Calculated properties

Calculations on ZnSnGePAs (P1) (biaxial ε<sub>∥</sub> = -2%, (001) plane) with PET-OMAD-S (machine-learned potential) yield a strain energy of 6.180 meV per atom and an avg. in-plane stress (+ = tension) of -2.318 GPa.
Calculations on C<sub>8</sub>H<sub>6</sub>Br<sub>4</sub> (P-1) (at a pressure of 8 GPa) with DFT-LDA yield a mean atomic volume of 10 Å^3/atom. Measurements on C8H6Br4 (P-1) at ambient pressure find a volume of 14.70 Å³/atom (100 K, diffraction).
Calculations on Ag<sub>4</sub>Cu<sub>3</sub>Al (I4/mmm) (lattice fixed to that of Pt<sub>4</sub>Cu<sub>3</sub>Al) with HSE06 hybrid DFT yield a density of states within about 0.2 eV of the Fermi energy of 0.233 states/eV per atom.
Calculations on HfTiAg (I4mm) with GGA-PBEsol yield an E<sub>form</sub> of -0.1 eV/atom.
With r2SCAN meta-GGA, we obtain for Mg<sub>6</sub>CuGa (Amm2) (remark: doubtful: the k-mesh, or the interpolation on it, may be too coarse) a density of states within about 0.2 eV of the Fermi energy of 0.265 states/eV per atom.
Calculations on Ti<sub>2</sub>Cu<sub>3</sub> (I4/mmm) ((001) biaxial strain, ε<sub>∥</sub> = +1%, ε<sub>⊥</sub> = 0) with GGA-PBEsol yield a density of states within about 0.2 eV of the Fermi energy of 0.939 states/eV per atom, a near-E<sub>F</sub> spin polarization of -1.91 %, a largest local spin magnetic moment μ<sub>spin</sub> of 0.261 μB, a strain energy of 2.592 meV per atom and an avg. in-plane stress (+ = tension) of 3.069 GPa.
With MACE-MPA-0 (machine-learned potential), we obtain for PtPdCu<sub>3</sub> (Imm2) a lowest zone-center optical phonon frequency (negative if imaginary) of 81.10 cm⁻¹.
With GGA-PBEsol, we obtain for ZrTiSi<sub>3</sub> (Cmmm) a density of states within about 0.2 eV of the Fermi energy of 0.478 states/eV per atom, a modulus of rigidity (Hill average) of 68.65 GPa, a VRH Young's modulus of 173.3 GPa, a Poisson's ratio (Voigt–Reuss–Hill average) of 0.262, a longitudinal wave velocity of the polycrystalline aggregate of 6.934 km s⁻¹ and a polycrystalline transverse sound velocity of 3.937 km s⁻¹.
Calculations on BaMgAg<sub>2</sub>As<sub>2</sub>O<sub>8</sub> (P-3) with N12 yield a calculated minimum direct energy gap of 2.597 eV.
With r2SCAN meta-GGA, we obtain for Cu<sub>2</sub>ZnSnS<sub>3</sub>Se (Cc) an E<sub>form</sub> of -0.5 eV/atom.
With GGA-PBEsol, we obtain for TiRuCoCu (Pmmm) a mean atomic volume of 12 Å^3/atom.
With GAM, we obtain for KIrTe<sub>2</sub> (P-3m1) (remark: doubtful) an orientationally averaged effective hole mass (harmonic average) of 0.816 m_e.